NiSi (space group F-43m)
functional: DFT-PBEsol
D(E) averaged from about 0.2 eV below to about 0.2 eV above EF: 0.491 states/eV per atom
mean magnitude of the group velocity on the Fermi surface: 8.322 10⁵ m/s

Ti2TaCN2 (space group P3m1)
functional: DFT (LDA)
D(E) averaged from about 0.2 eV below to about 0.2 eV above EF: 0.834 states/eV per atom
largest atomic spin magnetic moment: 0.002 Bohr magnetons

Sn8AuNi (space group C222), ε_biax = -1% in the (001) plane
functional: optB88-vdW
D(E) averaged from about 0.2 eV below to about 0.2 eV above EF: 0.372 states/eV per atom

MnP (space group P63/mmc)
functional: DFT-r2SCAN
remark: not the ground state
D(E) averaged from about 0.2 eV below to about 0.2 eV above EF: 0.551 states/eV per atom
mean magnitude of the group velocity on the Fermi surface: 4.395 10⁵ m/s
DOS spin polarization near EF: -32.75 %
largest atomic spin magnetic moment: 3.071 Bohr magnetons
measured: MnP (Pnma): ordered moment 1.29 μB (for Mn)

Al5Lu (space group P6/mmm)
functional: DFT-PBE
D(E) averaged from about 0.2 eV below to about 0.2 eV above EF: 0.548 states/eV per atom

VWS4 (space group P-6m2)
functional: DFT-PBE
D(E) averaged from about 0.2 eV below to about 0.2 eV above EF: 0.278 states/eV per atom
DOS spin polarization near EF: -41.24 %
largest atomic spin magnetic moment: 0.804 Bohr magnetons

Zr2Si3C2Ge3 (space group R3m)
functional: SCAN
D(E) averaged from about 0.2 eV below to about 0.2 eV above EF: 0.534 states/eV per atom

Ta2CN (space group P-6m2)
functional: DFT-PBEsol
D(E) averaged from about 0.2 eV below to about 0.2 eV above EF: 0.522 states/eV per atom
mean magnitude of the group velocity on the Fermi surface: 3.898 10⁵ m/s

Li2NF (space group P-6m2)
functional: r2SCAN+D3(BJ)
D(E) averaged from about 0.2 eV below to about 0.2 eV above EF: 0.105 states/eV per atom

Ti3HfN4 (space group C2/m)
functional: DFT-PBE
D(E) averaged from about 0.2 eV below to about 0.2 eV above EF: 0.427 states/eV per atom

SiGe (space group Iba2), ε_biax = +1.2% in the (001) plane
functional: DFT-PBEsol
remark: doubtful
D(E) averaged from about 0.2 eV below to about 0.2 eV above EF: 0.144 states/eV per atom

Fe2Pt3Ni3 (space group P4mm), -2% biaxial strain in the (001) plane
functional: DFT-PBE
D(E) averaged from about 0.2 eV below to about 0.2 eV above EF: 0.827 states/eV per atom
DOS spin polarization near EF: -54.38 %
largest atomic spin magnetic moment: 3.120 Bohr magnetons

Nb4CN3 (space group Cmmm), +1.12% [001]/[010] shear strain
functional: DFT-PBEsol
D(E) averaged from about 0.2 eV below to about 0.2 eV above EF: 0.400 states/eV per atom
elastic strain energy: 0.552 meV atom⁻¹
shear stress τ: 1.465 GPa

NbTaN2 (space group P-3m1)
functional: rev-vdW-DF2
D(E) averaged from about 0.2 eV below to about 0.2 eV above EF: 0.271 states/eV per atom
mean magnitude of the group velocity on the Fermi surface: 4.343 10⁵ m/s

CdIn2HfO6 (space group P-6m2), on the lattice of MgIn2HfO6
functional: vdW-DF2
D(E) averaged from about 0.2 eV below to about 0.2 eV above EF: 0.111 states/eV per atom

Pt3Cu (space group Pmmm), +2.4% uniaxial strain along [001]
functional: WC
D(E) averaged from about 0.2 eV below to about 0.2 eV above EF: 1.437 states/eV per atom
mean magnitude of the group velocity on the Fermi surface: 2.644 10⁵ m/s